Computed values

| Crystal | Space group | Case | Method | Remark | Result | observed |
|---|---|---|---|---|---|---|
| MgSnAsSb | R3m | - | r2SCAN+D3(BJ) | - | hole mass (harmonic mean over directions) 0.148 m_e | - |
| Na$_{6}$Al$_{2}$AsP$_{3}$ | Cm | - | vdW-DF-C09 | - | volume 22.5 Å³/atom | - |
| AgAlGeSe$_{4}$ | I-4 | - | PET-OMat-S (machine-learned potential) | - | lowest optical phonon at the zone centre (negative if imaginary) 45.13 cm⁻¹; mean lattice thermal conductivity at 300 K 1.889 W/(m K); lattice thermal conductivity across the c axis at 300 K 1.836 W/(m K); lattice thermal conductivity along the c axis at 300 K 1.996 W/(m K); mean lattice thermal conductivity at 300 K with a single isotope of each element 1.903 W/(m K) | - |
| PN$_{2}$F$_{5}$ | P1 | - | r2SCAN+D3(BJ) | doubtful | shear modulus (Hill average) 3.01 GPa; Young's modulus (Hill average) 7.72 GPa; Poisson's ratio (Hill average) 0.284 | - |
| Lu$_{2}$Al$_{2}$GaN$_{5}$ | R-3m | uniaxial strain ε = -2.4% along [1-100] | DFT-PBEsol | without LO-TO splitting | highest zone-center phonon frequency 718 cm-1 | - |
| AlN | F-43m | -1% uniaxial strain along [110] | evGW0@r2SCAN | - | computed smallest direct gap 6.412 eV | AlN (F-43m): smallest direct gap = 5.93 eV (film, spectroscopic ellipsometry) |
| SnSSe | P3m1 | - | r2SCAN+D3(BJ) | - | computed smallest direct gap 1.348 eV | - |
| La$_{2}$Au$_{4}$Zn$_{2}$GaSn | C222 | - | MACE-MPA-0 (machine-learned potential) | - | transverse speed of sound in a polycrystal 1.180 km/s; elastic Debye temperature 141.7 K | - |